Computed values

* HfPtPdZn (I-4m2, no. 119): hybrid DFT (HSE06) elastic stiffness coefficient c13 155.7 GPa, elastic stiffness coefficient c33 272.6 GPa, elastic stiffness coefficient c44 81.85 GPa, Voigt-Reuss-Hill Poisson ratio ν_VRH 0.357
* YIrH6 (R-3m, no. 166): hybrid DFT (HSE06) elastic stiffness coefficient c13 44.64 GPa, elastic stiffness coefficient c33 150.9 GPa, elastic stiffness coefficient c44 34.83 GPa, Voigt-Reuss-Hill Poisson ratio ν_VRH 0.258, polycrystalline longitudinal sound velocity 4.578 km s⁻¹, transverse elastic wave velocity in the polycrystal 2.616 km s⁻¹
* SrAu (R-3m, no. 166): vdW-DF-C09 elastic stiffness coefficient c13 16.06 GPa, elastic stiffness coefficient c33 21.46 GPa, elastic stiffness coefficient c44 6.39 GPa, Voigt-Reuss-Hill Poisson ratio ν_VRH 0.374, polycrystalline longitudinal sound velocity 2.392 km s⁻¹, transverse elastic wave velocity in the polycrystal 1.075 km s⁻¹
* Fr2AgScBr2Cl4 (I4/mmm): DFT (PBEsol) elastic stiffness coefficient c13 22.56 GPa, elastic stiffness coefficient c33 54.74 GPa, elastic stiffness coefficient c44 10.31 GPa, Voigt-Reuss-Hill Poisson ratio ν_VRH 0.333, polycrystalline longitudinal sound velocity 2.904 km s⁻¹, transverse elastic wave velocity in the polycrystal 1.452 km s⁻¹
* SrHfPd2 (P4/mmm, no. 123): hybrid DFT (HSE06) elastic stiffness coefficient c13 43.09 GPa, elastic stiffness coefficient c33 128.2 GPa, elastic stiffness coefficient c44 21.57 GPa, Voigt-Reuss-Hill Poisson ratio ν_VRH 0.315, polycrystalline longitudinal sound velocity 3.655 km s⁻¹, transverse elastic wave velocity in the polycrystal 1.898 km s⁻¹
* ZrVRu2 (P4/mmm, no. 123): DFT (PBEsol) elastic stiffness coefficient c13 200.2 GPa, elastic stiffness coefficient c33 267.7 GPa, elastic stiffness coefficient c44 56.12 GPa, Voigt-Reuss-Hill Poisson ratio ν_VRH 0.383, polycrystalline longitudinal sound velocity 5.626 km s⁻¹, transverse elastic wave velocity in the polycrystal 2.449 km s⁻¹
* Ru3PtNi2 (P3m1, no. 156): DFT (PBEsol) elastic stiffness coefficient c13 175.6 GPa, elastic stiffness coefficient c33 461.0 GPa, elastic stiffness coefficient c44 91.63 GPa, largest atomic spin magnetic moment 0.628 μ_B, Voigt-Reuss-Hill Poisson ratio ν_VRH 0.308, polycrystalline longitudinal sound velocity 5.818 km s⁻¹
* InGa4AlP6 (P3m1, no. 156): hybrid DFT (HSE06) elastic stiffness coefficient c13 41.04 GPa, elastic stiffness coefficient c33 175.1 GPa, elastic stiffness coefficient c44 44.92 GPa, Voigt-Reuss-Hill Poisson ratio ν_VRH 0.247, Vickers hardness predicted by an empirical model 7.704 GPa, polycrystalline longitudinal sound velocity 6.207 km s⁻¹
* MgY2Cu (P4mm): DFT (PBEsol) elastic stiffness coefficient c13 41.04 GPa, elastic stiffness coefficient c33 71.05 GPa, elastic stiffness coefficient c44 28.71 GPa, unscreened plasma energy averaged over polarisation directions 4.148 eV, ab-plane unscreened plasma frequency 4.172 eV, unscreened plasma frequency along c 4.101 eV
* Y2SiTe (P4/mmm, no. 123): DFT (LDA) elastic stiffness coefficient c13 18.14 GPa, elastic stiffness coefficient c33 201.6 GPa, elastic stiffness coefficient c44 26.48 GPa, Voigt-Reuss-Hill Poisson ratio ν_VRH 0.279, polycrystalline longitudinal sound velocity 4.897 km s⁻¹, transverse elastic wave velocity in the polycrystal 2.713 km s⁻¹
* SrAgSb (P-6m2, no. 187): DFT (LDA) elastic stiffness coefficient c13 19.99 GPa, elastic stiffness coefficient c33 73.78 GPa, elastic stiffness coefficient c44 20.80 GPa, Voigt-Reuss-Hill Poisson ratio ν_VRH 0.278, polycrystalline longitudinal sound velocity 3.814 km s⁻¹, transverse elastic wave velocity in the polycrystal 2.115 km s⁻¹ [measured: SrAgSb (P63/mmc): longitudinal speed of sound = 3.803 km/s (polycrystal, 295 K, ultrasonic pulse), transverse speed of sound = 2.236 km/s (polycrystal, 295 K, ultrasonic pulse)]
* NaGeP (R3m, no. 160): DFT (PBEsol) elastic stiffness coefficient c13 15.80 GPa, elastic stiffness coefficient c33 66.33 GPa, elastic stiffness coefficient c44 15.83 GPa, Voigt-Reuss-Hill Poisson ratio ν_VRH 0.235, polycrystalline longitudinal sound velocity 4.930 km s⁻¹, transverse elastic wave velocity in the polycrystal 2.902 km s⁻¹
* MgCdZnS3 (P63mc, no. 186): DFT (PBEsol) elastic stiffness coefficient c13 44.45 GPa, elastic stiffness coefficient c33 110.7 GPa, elastic stiffness coefficient c44 17.37 GPa, Voigt-Reuss-Hill Poisson ratio ν_VRH 0.353, polycrystalline longitudinal sound velocity 4.951 km s⁻¹, transverse elastic wave velocity in the polycrystal 2.363 km s⁻¹
* Ni2WCu (P4/mmm, no. 123): DFT (PBEsol) elastic stiffness coefficient c13 195.9 GPa, elastic stiffness coefficient c33 252.2 GPa, elastic stiffness coefficient c44 150.8 GPa, Voigt-Reuss-Hill Poisson ratio ν_VRH 0.319, polycrystalline longitudinal sound velocity 5.288 km s⁻¹, transverse elastic wave velocity in the polycrystal 2.728 km s⁻¹
* InVSe2 (P-6m2, no. 187): DFT (PBEsol) elastic stiffness coefficient c13 17.28 GPa, elastic stiffness coefficient c33 113.8 GPa, elastic stiffness coefficient c44 11.78 GPa, Voigt-Reuss-Hill Poisson ratio ν_VRH 0.296, polycrystalline longitudinal sound velocity 3.795 km s⁻¹, transverse elastic wave velocity in the polycrystal 2.042 km s⁻¹
* VNi (P4/mmm, no. 123): DFT (PBEsol) elastic stiffness coefficient c13 162.3 GPa, elastic stiffness coefficient c33 371.1 GPa, elastic stiffness coefficient c44 143.9 GPa, Voigt-Reuss-Hill Poisson ratio ν_VRH 0.325, polycrystalline longitudinal sound velocity 6.601 km s⁻¹, transverse elastic wave velocity in the polycrystal 3.365 km s⁻¹